Simulation summary

GeP [C2/m], sheet, 2 layers; optB86b-vdW; electron affinity 4.3 eV
NaIn [Pm-3m]; PBE; volume 27 Å³ per atom [observed: NaIn (Fd-3m): volume = 24.63 Å³/atom (diffraction)]